Calculated properties

Calculations on Pb$_5$S$_2$SeTe$_2$ [I4mm] (under an applied pressure of 6 GPa) with optB88-vdW (remark: doubtful: the gap is so narrow that the bands may be crossed or inverted) yield a computed smallest direct gap of 0.150 eV.
With HSE06, we obtain for SiSe$_2$ (silicon(IV) selenide) [I$\bar{4}$2d] (under an applied pressure of 6 GPa) a computed smallest direct gap of 2.463 eV and a directionally averaged hole effective mass (harmonic mean) of 0.402 mₑ.
With r²SCAN, we obtain for Hf4N3 [C2/m] a Debye characteristic temperature from elastic data of 428.1 K.
Calculations on NbC (niobium(IV) carbide) [P$\bar{6}$m2] ([0001] axis strained uniaxially by +0.8%) with BEEF-vdW yield an average volume per atom of 11.7 Å^3/atom. As measured, unstrained NbC (Fm-3m) has a volume of 11.16 Å³/atom (diffraction).
With HSE06, we obtain for FeCo$_3$Ge [Cmcm] (under an applied pressure of 4 GPa) a computed bandgap energy of 0.00 eV.
With HSE06, we obtain for Li$_2$MnSiSe$_4$ [I$\bar{4}$2m] (ε$_{biax}$ = +2.25% in the (001) plane) a lattice constant a of 5.789 Å, a unit-cell edge length c of 11.30 Å, a ρ$_{calc}$ of 3.619 g cm⁻³, a mean nearest-neighbor separation of 2.390 Å, a shortest bond length from Mn to its first coordination sphere of 2.623 Å and a first-shell Mn bond distance (max.) of 2.623 Å.
With PBEsol, we obtain for Y$_2$RuPt$_3$Si$_4$ [P$\bar{4}$m2] a density of electronic states g(E) within roughly 0.2 eV on either side of the Fermi level of 0.320 states/eV per atom, a Hill-averaged shear modulus G$_H$ of 75.43 GPa, a modulus of elasticity (Hill average) of 198.1 GPa, a c$_{11}$ of 273.2 GPa, a c$_{12}$ of 120.2 GPa and a c$_{13}$ of 135.4 GPa.
Calculations on Li$_3$PSe$_4$ (lithium tetraselenophosphate) [Pmn2$_1$] (ε$_{biax}$ = -0.8% in the (010) plane) with r²SCAN yield an average volume per atom of 23.0 Å^3/atom.
Calculations on CsKCa2Bi2 [P4mm] with PBEsol yield a lowest optical phonon frequency at Γ (imaginary shown as negative) of 43.85 cm-1, a lowest photon energy hν with α ≥ 10 μm⁻¹ of 1.843 eV, a power reflection coefficient at 589 nm of 37.12 %, a real refractive index (589 nm) of 3.903, an extinction coefficient at 589 nm of 0.890 and a real refractive index (193 nm) of 0.850.
Calculations on Sr$_{10}$N$_4$SeS$_3$ [P1] with PBEsol yield an E$_f$ of -1.25 eV/atom.
With PBEsol, we obtain for RbLiCrO$_4$ [P31c] an E$_f$ of -2.09 eV/atom.
With HSEsol, we obtain for Ta$_2$Nb$_3$ [I4/mmm] a computed bandgap energy of 0.00 eV.
Calculations on TlCdF$_3$ (thallium cadmium trifluoride) [Pm$\bar{3}$m] with SevenNet-l3i5 (machine-learned potential) yield an average volume per atom of 18.2 Å^3/atom.
Calculations on VNi$_2$Pb [P2$_1$/m] (using the VNi$_2$Ge cell parameters) with PBEsol yield a density of electronic states g(E) within roughly 0.2 eV on either side of the Fermi level of 0.722 states/eV per atom.
Calculations on Ir$_6$SnGe [P4$_2$/mcm] with vdW-DF-C09 (remark: doubtful: it includes the strain energy of another functional's geometry) yield a ΔE vs. I$\bar{4}$2m order of 14.07 meV atom⁻¹.
Calculations on Co2Cu7 [P-31m] with MACE-MPA-0 (machine-learned potential) yield a lowest optical phonon frequency at Γ (imaginary shown as negative) of 94.52 cm-1.
Calculations on CsKSb$_3$ [Fmmm] with PET-MAD-S 1.6 (machine-learned potential) yield a Hill-averaged shear modulus G$_H$ of 5.53 GPa, a modulus of elasticity (Hill average) of 14.12 GPa, a Poisson's ratio from the Hill-averaged bulk and shear moduli of 0.277, a polycrystalline longitudinal elastic wave velocity v$_l$ of 2.116 km/s, an isotropic aggregate V$_S$ of 1.176 km/s and a Debye characteristic temperature from elastic data of 109.9 K.
Calculations on cubic SrTiO3 [Pm-3m] (+1.5% shear strain between [001] and [110]) with LDA yield an electron effective mass of 0.54 mₑ. Experimentally, SrTiO3 (Pm-3m) has an electron mass of 1.8 mₑ (roughly, a density-of-states mass, at light doping, below 9 K, from the electronic specific heat, on Nb-doped single crystals).
Calculations on Ta2CoAg [Pmm2] with optB88-vdW (remark: doubtful: it includes the strain energy of another functional's geometry) yield an E$_f$ of 0.26 eV/atom.
With PBEsol, we obtain for Hg$_3$PI$_3$ [Pm] (using the Hg$_3$AsI$_3$ cell parameters) an isotropic aggregate V$_S$ of 0.983 km/s and a Debye characteristic temperature from elastic data of 98.44 K.
With r²SCAN, we obtain for L10 NiFe [P4/mmm] a magnetization M of 1.76 μ_B/atom. Experiment gives Fe0.5Ni0.5 (alloy, Fm-3m) a saturation moment per atom of 1.65 μB (magnetisation).
Calculations on La2Sc3Ga2N7 [I4mm] with MACE-MPA-0 (machine-learned potential) yield an E$_f$ of -1.08 eV/atom.
With SevenNet-0 (machine-learned potential), we obtain for Sr$_2$CdH$_6$ [P$\bar{3}$m1] an E$_f$ of -0.31 eV/atom.
With N12-SX, we obtain for Ga$_2$InPAs$_2$ [P3m1] (ε$_{biax}$ = -1.5% in the (0001) plane) a computed bandgap energy of 1.17 eV.